DFT results

[r²SCAN] In6P3As2Sb in No. 115 (remark: without LO-TO splitting): highest phonon wavenumber at q = 0 (without LO–TO splitting) = 313 cm-1
[GGA-PBEsol] LaAgN in P4/nmm (remark: without LO-TO splitting): highest phonon wavenumber at q = 0 (without LO–TO splitting) = 422 cm-1
[BEEF-vdW] Rh3Ti in No. 221 (remark: without LO-TO splitting): highest phonon wavenumber at q = 0 (without LO–TO splitting) = 215 cm-1
[HSE] Ca4PBr5 in No. 12 (remark: without LO-TO splitting): highest phonon wavenumber at q = 0 (without LO–TO splitting) = 281 cm-1
[GGA-PBEsol] InCuTe2 in No. 31 (remark: without LO-TO splitting): highest phonon wavenumber at q = 0 (without LO–TO splitting) = 184 cm-1
[GGA-PBEsol] Al4NP2Sb in No. 115, biaxially strained by +0.8% in the (110) plane (remark: without LO-TO splitting): highest phonon wavenumber at q = 0 (without LO–TO splitting) = 472 cm-1
[GGA-PBEsol] ThLaN2I in No. 11, under 1 GPa pressure (remark: without LO-TO splitting): highest phonon wavenumber at q = 0 (without LO–TO splitting) = 601 cm-1
[GGA-PBEsol] Al4CuIr2 in No. 166 (remark: without LO-TO splitting): highest phonon wavenumber at q = 0 (without LO–TO splitting) = 365 cm-1
[r²SCAN] PtTa in No. 51 (remark: without LO-TO splitting): highest phonon wavenumber at q = 0 (without LO–TO splitting) = 176 cm-1
[r²SCAN+D3(BJ)-ATM] phenacite-type Ge3N4, under 15 GPa pressure (remark: without LO-TO splitting): highest phonon wavenumber at q = 0 (without LO–TO splitting) = 999 cm-1; vs lab value: Ge3N4 (Fd-3m) at ambient pressure: highest zone-centre phonon 856 cm⁻¹ (powder, Raman spectroscopy)
[HSE] Ga3ZrHf2 in No. 65, biaxially strained by +2.25% in the (001) plane (remark: without LO-TO splitting): highest phonon wavenumber at q = 0 (without LO–TO splitting) = 213 cm-1
[MACE-MPA-0 (machine-learned potential)] CsAgCdO2 in C2/m (remark: without LO-TO splitting): highest phonon wavenumber at q = 0 (without LO–TO splitting) = 452 cm-1
[PET-OMat-S (machine-learned potential)] Al7Ni in No. 225 (remark: without LO-TO splitting): highest phonon wavenumber at q = 0 (without LO–TO splitting) = 383 cm-1
[PET-OMat-S (machine-learned potential)] rhombohedral FeBiO3, biaxially strained by +2% in the (10-10) plane (remark: without LO-TO splitting): highest phonon wavenumber at q = 0 (without LO–TO splitting) = 610 cm-1; vs lab value: unstrained FeBiO3 (rhombohedral R3c): highest zone-centre phonon 525 cm⁻¹ (bulk sample, E mode, Raman spectroscopy)
[SevenNet-l3i5 (machine-learned potential)] CuBSSe in No. 9 (remark: without LO-TO splitting): highest phonon wavenumber at q = 0 (without LO–TO splitting) = 625 cm-1
[r²SCAN] CdMgSr10 in No. 139 (remark: without LO-TO splitting): highest phonon wavenumber at q = 0 (without LO–TO splitting) = 162 cm-1
[GFN1-xTB (tight binding)] L12 Ni3Si, [110]–[001] shear strain: +2.25% (remark: without LO-TO splitting): highest phonon wavenumber at q = 0 (without LO–TO splitting) = 164 cm-1
[HSE] Ca2BaBr6 in No. 162, under uniaxial strain of -1.2% in the [0001] direction (remark: without LO-TO splitting): highest phonon wavenumber at q = 0 (without LO–TO splitting) = 203 cm-1
[PET-MAD-S 1.6+D3(BJ) (machine-learned potential)] Cd4Cl3FAt4 in I-42m (remark: without LO-TO splitting): highest phonon wavenumber at q = 0 (without LO–TO splitting) = 305 cm-1
[rigid-ion Morse (force field)] SrGe4O9 in No. 5 (remark: without LO-TO splitting): highest phonon wavenumber at q = 0 (without LO–TO splitting) = 972 cm-1
[MACE-MPA-0 (machine-learned potential)] PdNiLaAs2 in No. 119, biaxially strained by +0.5% in the (110) plane (remark: without LO-TO splitting): highest phonon wavenumber at q = 0 (without LO–TO splitting) = 210 cm-1
[GGA-PBEsol] Al6TaCu in No. 123 (remark: without LO-TO splitting): highest phonon wavenumber at q = 0 (without LO–TO splitting) = 348 cm-1
[GGA-PBEsol] BiBa4AsO8 in No. 65 (remark: without LO-TO splitting): highest phonon wavenumber at q = 0 (without LO–TO splitting) = 652 cm-1
[DFT-LDA] AcCsS2 in No. 194 (remark: without LO-TO splitting): highest phonon wavenumber at q = 0 (without LO–TO splitting) = 249 cm-1
[HSE] TiZrGe in No. 139 (remark: without LO-TO splitting): highest phonon wavenumber at q = 0 (without LO–TO splitting) = 325 cm-1
[PET-OMAD-S (machine-learned potential)] CSi2Ge3 in Imm2 (remark: without LO-TO splitting): highest phonon wavenumber at q = 0 (without LO–TO splitting) = 627 cm-1
[r²SCAN] Ga3InP2Sb2 in No. 156, (0001) plane strained biaxially by +3%, remaining dimensions unchanged (remark: without LO-TO splitting): highest phonon wavenumber at q = 0 (without LO–TO splitting) = 332 cm-1
[r²SCAN] Al2Cu3Ru in No. 65 (remark: without LO-TO splitting): highest phonon wavenumber at q = 0 (without LO–TO splitting) = 348 cm-1
[r²SCAN] alpha′-InAg3, under uniaxial strain of -1% in the [111] direction (remark: doubtful: the k-mesh, or the interpolation on it, may be too coarse; without LO-TO splitting): highest phonon wavenumber at q = 0 (without LO–TO splitting) = 149 cm-1
[r²SCAN] In4ZnN4S in No. 160 (remark: without LO-TO splitting): highest phonon wavenumber at q = 0 (without LO–TO splitting) = 598 cm-1
[GGA-PBEsol] Ga5P4Sb in No. 44, biaxially strained by -0.5% in the (100) plane (remark: without LO-TO splitting): highest phonon wavenumber at q = 0 (without LO–TO splitting) = 379 cm-1
[vdW-DF-cx] NiSe2 in No. 164, biaxially strained by -2.4% in the (0001) plane (remark: without LO-TO splitting): highest phonon wavenumber at q = 0 (without LO–TO splitting) = 271 cm-1